Simulation summary

Formula; Space group; System; Functional; Remark; Highest zone-center phonon frequency [cm⁻¹]; experimental value
MgO; Fm-3m, No. 225; -; DFT (LDA); without LO-TO splitting; 412; highest zone-centre phonon = 396.5 cm⁻¹ (rocksalt, single crystal, 295 K, infrared reflectance)
B2 IrY; Pm-3m, No. 221; -; DFT (r2SCAN); without LO-TO splitting; 149; -
Hf2Nb3C5; R-3m; -; MACE-MPA-0 (machine-learned potential); without LO-TO splitting; 659; -
IrTiO4; Cmmm, No. 65; -; MACE-MPA-0 (machine-learned potential); without LO-TO splitting; 664; -
ZB InAs; -; +0.75% biaxial strain in the (110) plane; SevenNet-l3i5 (machine-learned potential); without LO-TO splitting; 197; unstrained InAs (F-43m): highest zone-centre phonon = 216.3 cm⁻¹ (Raman line scan)
MgLi2; Fd-3m; -1% biaxial strain in the (001) plane; MEAM (force field); without LO-TO splitting; 419; -
La3PbN; Pm-3m; at 1 GPa; DFT (LDA); without LO-TO splitting; 346; -
A15 V3Si; Pm-3n, No. 223; +1% biaxial strain in the (111) plane, other dimensions held; DFT (PBEsol); without LO-TO splitting; 341; -
WHfTe4; -; sheet, +0.5% biaxial strain in its plane; MACE-MPA-0 (machine-learned potential); without LO-TO splitting; 202; -
AgAuMg2; Fm-3m, No. 225; -; DFT (r2SCAN); without LO-TO splitting; 255; -
B2NP; P-6m2, No. 187; -; GFN1-xTB (tight binding); "doubtful: it relaxed to a cell whose proportions differ from the given one's by over 8%; without LO-TO splitting"; 1362; -
B4SbAs2P; P-42m, No. 111; -; DFT (PBE); without LO-TO splitting; 742; -
GaTlPAs; R3m, No. 160; on the lattice of InGaPAs; DFT (PBE); without LO-TO splitting; 337; -
Pt3PdSi4; I4mm, No. 107; -; MACE-MPA-0 (machine-learned potential); without LO-TO splitting; 363; -
2H-AlN; -; +1.5% biaxial strain in the (0001) plane, other dimensions held; DFT (PBEsol); without LO-TO splitting; 695; AlN (F-43m): highest zone-centre phonon = 646 cm⁻¹ (film, infrared spectroscopic ellipsometry)
stannite-type InZn2CuSe4; -; at 0.5 GPa; DFT (PBE); without LO-TO splitting; 210; -
KAl2Ga; F-43m; -; PET-MAD-S 1.6 (machine-learned potential); without LO-TO splitting; 233; -
Al4PAs3; Amm2, No. 38; +1.8% shear strain between [001] and [010]; MACE-MPA-0 (machine-learned potential); without LO-TO splitting; 381; -
Ge5C3; P-43m, No. 215; -1% uniaxial strain along [001]; DFT (PBE); without LO-TO splitting; 598; -
trigonal Se; P3221, No. 154; -3.6% biaxial strain in the (0001) plane, other dimensions held; DFT (LDA); without LO-TO splitting; 198; unstrained Se (chain-structured selenium, P3121): highest zone-centre phonon = 236 cm⁻¹ (powder, Raman spectroscopy)
rock-salt LiBr; Fm-3m, No. 225; -; DFT (r2SCAN); without LO-TO splitting; 168; LiBr (Fm-3m): highest zone-centre phonon = 171 cm⁻¹ (film, 295 K, far-infrared transmission minimum)
W2S3Se; P-3m1, No. 164; -; PBE+D3(BJ); without LO-TO splitting; 433; -
rock-salt HfN; -; -; DFT (PBEsol); without LO-TO splitting; 511; -
Na2CoGaO4; P-3m1; -; SevenNet-0 (machine-learned potential); without LO-TO splitting; 517; -